First-principles data

alpha-diplatinum silicide, (100)-plane biaxial strain: -1.2% by hybrid DFT (HSE06) (remark: without LO-TO splitting) => ω_max(Γ) 342 1/cm
ordered Sr0.5Ca0.5RuGe (space group P4mm) by DFT-PBEsol (remark: without LO-TO splitting) => ω_max(Γ) 261 1/cm
ordered Hg0.25Zn0.75Se0.25Te0.75 (space group Pmm2), [100]–[010] shear strain: +1.12% by DFT-PBEsol (remark: without LO-TO splitting) => ω_max(Γ) 196 1/cm
SrGaB2O6 (space group R-3) by DFT (r2SCAN) (remark: without LO-TO splitting) => ω_max(Γ) 1237 1/cm
NaLiBe2As2 (space group P-3m1) by PET-OMAD-S (machine-learned potential) (remark: without LO-TO splitting) => ω_max(Γ) 591 1/cm
LaIr2B2N (space group I4/mmm), ε = +1.6% along [001], all other strain components zero by HSE03 (remark: without LO-TO splitting) => ω_max(Γ) 1037 1/cm
Rb2CaMgAs2 (space group P-4m2) by SOGGA (remark: without LO-TO splitting) => ω_max(Γ) 250 1/cm
CrMo3Ru2 (space group R-3m), (11-20)-plane biaxial strain: +1.2% by DFT (r2SCAN) (remark: without LO-TO splitting) => ω_max(Γ) 376 1/cm
Li2GaF5 (space group P4/mmm) by DFT (r2SCAN) (remark: without LO-TO splitting) => ω_max(Γ) 702 1/cm
InOF (indium oxyfluoride) (space group P21/c) by DFT (r2SCAN) (remark: without LO-TO splitting) => ω_max(Γ) 648 1/cm
Mg3Cd2ZnSe6 (space group P3m1) by DFT (r2SCAN) (remark: without LO-TO splitting) => ω_max(Γ) 320 1/cm
Mg4GeSe5 (space group I4/m) by DFT-PBEsol (remark: without LO-TO splitting) => ω_max(Γ) 235 1/cm
GeBi2Te4 (space group R-3m), keeping the SnBi2Te4 lattice by DFT (LDA) (remark: without LO-TO splitting) => ω_max(Γ) 145 1/cm; vs experiment: unstrained GeBi2Te4 (R-3m): highest zone-centre phonon = 159.8 cm⁻¹ (single crystal, 4 K, Raman scattering)
Ca2AuN (space group R3m) by PET-OMAD-S (machine-learned potential) (remark: without LO-TO splitting) => ω_max(Γ) 401 1/cm
LuSb2O4Cl (space group P4/mmm), +2.4% biaxial strain in the (100) plane, other dimensions held by DFT (r2SCAN) (remark: without LO-TO splitting) => ω_max(Γ) 558 1/cm
NbPdGeSi (space group Pmn21) by DFT-PBEsol (remark: without LO-TO splitting) => ω_max(Γ) 361 1/cm
Sc4RuCo (space group I422) by PET-OMat-S (machine-learned potential) (remark: without LO-TO splitting) => ω_max(Γ) 225 1/cm
CaMnF6 (space group R-3), +1.5% biaxial strain in the (0001) plane, other dimensions held by DFT (r2SCAN) (remark: doubtful: it relaxed to a cell whose proportions differ from the given one's by over 8%; without LO-TO splitting) => ω_max(Γ) 632 1/cm
LaIrSb2 (space group P4/nmm) by DFT-PBEsol (remark: without LO-TO splitting) => ω_max(Γ) 185 1/cm
CuSiO3 (copper metasilicate) (space group Pmma), ε = +3% along [010], all other strain components zero by r2SCAN+D3(BJ) (remark: not the ground state; without LO-TO splitting) => ω_max(Γ) 1085 1/cm
CaLaPd2As2 (space group P-3m1), ε = +3.6% along [11-20], all other strain components zero by DFT-PBEsol (remark: without LO-TO splitting) => ω_max(Γ) 207 1/cm
ScAsS (space group P4/nmm) by DFT (r2SCAN) (remark: without LO-TO splitting) => ω_max(Γ) 282 1/cm
HfMo4Se10 (space group P-3m1) by rVV10 (remark: without LO-TO splitting) => ω_max(Γ) 276 1/cm
HgScAu2Si2 (space group P-6m2) by DFT-PBEsol (remark: without LO-TO splitting) => ω_max(Γ) 336 1/cm